Computed values

| crystal | symmetry | method | result | expt. |
|---|---|---|---|---|
| B1 zirconium nitride | - | revTPSS | density of states within about 0.4 eV of the Fermi energy 0.318 states/eV per atom | - |
| anatase hafnium oxide | - | PET-OMat-S (machine-learned potential) | atomic volume 14 Å3/atom | HfO2 (P21/c): volume 11.53 Å³/atom (diffraction) |
| vanadium molybdenum nitride (VMoN2) | P-6m2, hexagonal | GGA-PBEsol | density of states within about 0.4 eV of the Fermi energy 0.428 states/eV per atom | - |
| anatase titanium dioxide | - | LDA | average high-frequency dielectric constant 6.799 | electronic permittivity 6.25 (anatase, single crystal, from square of refractive index) |